According to r2SCAN, SrPbNb2O6 (Fm-3m) has a density of electronic states g(E) within roughly 0.4 eV on either side of the Fermi level of 0.295 states/eV per atom, a G_VRH of 61.90 GPa, a VRH Young's modulus of 167.7 GPa, a ν_VRH of 0.355, a speed of sound (longitudinal, polycrystalline) of 6.175 km s⁻¹ and a speed of sound (shear waves, polycrystal) of 2.928 km s⁻¹.

According to r2SCAN, the point defect Va(Zr)^0 in tetragonal Al3Zr (32-atom host supercell, Zr-rich regime) (remark: doubtful: it includes the strain energy of another functional's geometry) has a defect formation enthalpy ΔH_f of 3.0 eV.

According to PBE, the point defect C(N) (next to 1 Al and 5 Ga) in AlGa3N4 (Cmmm, no. 65) (6.25% C-doped) (remark: doubtful) has a net spin magnetization integrated over the cell of 0.442 μB and a maximum site-projected spin moment of 0.063 μB.

At the PBE level, the point defect Zn(Ga) in GaBP2 (P-4m2, no. 115) (substituted fraction x = 1/8) shows a length of lattice vector a of 3.483 angstrom, a length of lattice vector c of 5.215 angstrom, an avg. dopant–NN distance (4 neighbors) of 2.302 angstrom and a ΔV_atom/V_atom of -0.567 %.

At the PBEsol level, ReO3-type WO3 shows a G_VRH of 131.8 GPa, a VRH Young's modulus of 335.8 GPa, an elastic stiffness c11 of 650.1 GPa, an elastic stiffness c12 of 45.97 GPa, an elastic stiffness c44 of 69.86 GPa and a ν_VRH of 0.274.

According to PBEsol, the point defect P(As) (site 2 of 2) in Fe2LiNaAs2 (P4mm, no. 99) (substituted fraction x = 1/8) has a length of lattice vector a of 3.792 angstrom, a length of lattice vector c of 6.638 angstrom, an avg. dopant–NN distance (4 neighbors) of 2.194 angstrom and a ΔV_atom/V_atom of -1.278 %.

At the rev-vdW-DF2 level, the (100) VMnO4 surface (Cmmm, no. 65) (film 12.6 angstroms in thickness) shows a net spin moment of 0.5 μB/atom.

At the r2SCAN level, the (11-20) surface of Pb4SnS2Te3 (R-3m) (8.8 Å film) shows a VBM depth below vacuum of 4.8 eV.

At the PBE level, the point defect Ga(Fe) in FeRuSr2O6 (Fm-3m, no. 225) (substituted fraction x = 1/4) (remark: not the ground state; doubtful) shows a density of electronic states g(E) within roughly 0.4 eV on either side of the Fermi level of 0.382 states/eV per atom, a spin polarization P close to the Fermi level of 26.05 % and a net spin magnetization integrated over the cell of 23.27 μB.

At the r2SCAN level, PbBaO3 (Imma, no. 74) shows a formation energy per atom of -2.0 eV atom⁻¹.

At the PBE level, PbO-type FeTe shows a net spin moment of 1.0 μB/atom.

According to PBEsol, the point defect P(Ge) (site 6 of 6) in SnSi2Ge3 (Cm, no. 8) (16.7% P-doped) has a length of lattice vector a of 17.28 angstrom, a b-axis lattice constant of 4.112 angstrom, a length of lattice vector c of 8.032 angstrom, an avg. dopant–NN distance (4 neighbors) of 2.419 angstrom and a ΔV_atom/V_atom of -1.454 %.

At the PBE+D3(BJ) level, Pt3SeS5 (P3m1, no. 156) shows a length of lattice vector a of 3.609 angstrom and a length of lattice vector c of 14.10 angstrom.

At the LDA level, Al4Y3LaO12 (Im-3m, no. 229) (remark: doubtful: it includes the strain energy of another functional's geometry) shows a formation energy per atom of -3.6 eV atom⁻¹.

In experiments on NbNi3 (Pmmn), the formation enthalpy is -127.2 kJ/mol (powder, calorimetry). According to PBE, γ''-NbNi3 has a formation energy per atom of -0.3 eV atom⁻¹.

At the PBE level, the (100) CdSrSi3 surface (I4mm, no. 107) (film 9.3 angstroms in thickness) shows a mean nearest-neighbour distance of 2.645 angstrom, a geometric slab thickness excluding atomic radii of 7.051 angstrom and a shortest interatomic contact of 2.394 angstrom.

At the PBE level, H4NF (P63mc) shows a calculated largest E_g near the Fermi energy of 6.788 eV and a calculated highest occupied to lowest unoccupied eigenvalue gap of 6.788 eV.

According to PET-OMAD-S (machine-learned potential), Cd substituting for Li in LiNi2Tl (P63/mmc) (1 in 6) has a substitutional energy of 0.4 eV.

According to MACE-MPA-0+D3(BJ) (machine-learned potential), BiSbSeTe2 (R3m, no. 160) has an atomic volume of 31 Å^3/atom.

According to PBE, Ni3Co4Fe7 (P4/mmm, no. 123) has a formation energy per atom of 0.0 eV atom⁻¹.

According to PBE, the point defect Va(Zn)^0 in ZnMg2O3 (Immm, no. 71) (30 atoms/cell) has a net spin magnetization integrated over the cell of 1.974 μB and a maximum site-projected spin moment of 0.161 μB.

At the r2SCAN level, Zn5Ni5Cd2 (P-3m1, no. 164) shows a density of electronic states g(E) within roughly 0.4 eV on either side of the Fermi level of 0.616 states/eV per atom.

At the PBE level, AlGa2BN4 (Amm2) shows a formation energy per atom of -0.6 eV atom⁻¹.

Experimentally, undoped CdP2 (P43212) has a band gap of 2.06 eV (single crystal, 300 K). According to r2SCAN, the point defect Sb(P) (site 2 of 2) in CdP2 (Pna21, no. 33) (substituted fraction x = 1/16) has a calculated largest E_g near the Fermi energy of 1.579 eV and a calculated highest occupied to lowest unoccupied eigenvalue gap of 1.579 eV.